Simulation summary

Task: estimate the DFT (PBEsol) result for RhIr2Cr (I4/mmm, tetragonal).
Answer: average volume per atom 13.3 Å^3/atom

Q: What does MACE-MPA-0 (machine-learned potential) give for Al5Ti (C2/m, monoclinic)?
A: The average volume per atom is 16.1 Å^3/atom.

Task: estimate the DFT (r2SCAN) result for LuAg4 (I4/m).
Answer: average volume per atom 18.6 Å^3/atom
As measured, LuAg4 (I4/m) has a volume of 18.50 Å³/atom (diffraction).

Task: estimate the PET-OMat-S (machine-learned potential) result for Sn3RuSr (I4mm, tetragonal).
Answer: average volume per atom 26.7 Å^3/atom

Task: estimate the PET-OMat-S+D3(BJ) (machine-learned potential) result for Sr3P2 (P-3m1).
Answer: average volume per atom 29.7 Å^3/atom

Q: What does DFT (r2SCAN) give for La5InSc2O12 (P1)?
A: The average volume per atom is 15.9 Å^3/atom.

Task: estimate the PET-MAD-S 1.6 (machine-learned potential) result for ZrTiSn (P-62m).
Answer: average volume per atom 21.1 Å^3/atom

Q: What does PET-OMat-S (machine-learned potential) give for InGa2As2Sb (Cm)?
A: The average volume per atom is 27.7 Å^3/atom.

Task: estimate the DFT-LDA result for NbS2H (R3m, rhombohedral).
Answer: average volume per atom 14.2 Å^3/atom

Task: estimate the r2SCAN+D3(BJ) result for Sc2YN3 (Cmcm, orthorhombic).
Answer: average volume per atom 14.5 Å^3/atom

Task: estimate the EAM (force field) result for FeCo2Pt3 (Cm) (remark: doubtful).
Answer: average volume per atom 13.0 Å^3/atom

Q: What does PET-OMat-S (machine-learned potential) give for AuTa2 (P-1, triclinic)?
A: The average volume per atom is 18.0 Å^3/atom.